Ca4PrO(BO3)3 (space group Cm) by r2SCAN0 → high-frequency dielectric constant 2.82
rock-salt SrSe (space group #225) by DFT (PBE) → maximum phonon frequency at Γ with the non-analytical term correction 193 1/cm, ωLO(q → 0) 193 1/cm [expt.: zone-centre LO phonon 201 cm⁻¹]
SrGa2S4 (space group #70) by r2SCAN-L → formation energy per atom -1.33 eV per atom
rock-salt AgCl (space group Fm-3m) by r2SCAN+rVV10 → cell volume per atom 20.8 Å³/atom [expt.: volume 21.33 Å³/atom (diffraction)]
NaSc(SeO3)2 (space group Pnma) by r2SCAN0 → theoretical direct gap Eg^dir 6.56 eV [expt.: optical gap 5.5 eV (298 K, UV-vis diffuse reflectance)]
KF (space group Fm-3m) by RPBE → cell volume per atom 21.8 Å³/atom [expt.: volume 19.11 Å³/atom (diffraction)]
2H-ZnS by BLYP → bulk modulus B0 60 GPa [expt.: bulk modulus 76 GPa (single crystal)]
CsLaP4O12 (space group #4) by SCAN → cell length a 7.239 Å, length of lattice vector b 9.321 Å, lattice parameter c 8.840 Å, beta 99.61 deg
spinel ZnFe2O4 by DFT (PBE) (remark: in its own antiferromagnetic order) → magnetic moment 0.00 μ_B/atom
thio-LISICON Li4GeS4, geometry optimized with r2SCAN by PBE0 → theoretical direct gap Eg^dir 4.43 eV [expt.: band gap 4.13 eV (orthorhombic)]
rock-salt NbC (space group Fm-3m) by DFT-LDA (remark: without LO-TO splitting) → highest optical phonon frequency at Γ 551 1/cm [expt.: zone-centre TO phonon 17 THz, or 567 cm⁻¹ (zone-centre optical mode, TO and LO not distinguished)]
PbVO2(SeO3)F (space group Pbca) by DFT (PBEsol) → cell length a 8.159 Å, lattice parameter c 9.800 Å [expt.: a = 8.147, b = 13.026, c = 9.812 Å (293 K, diffraction, on the paper's own axes)]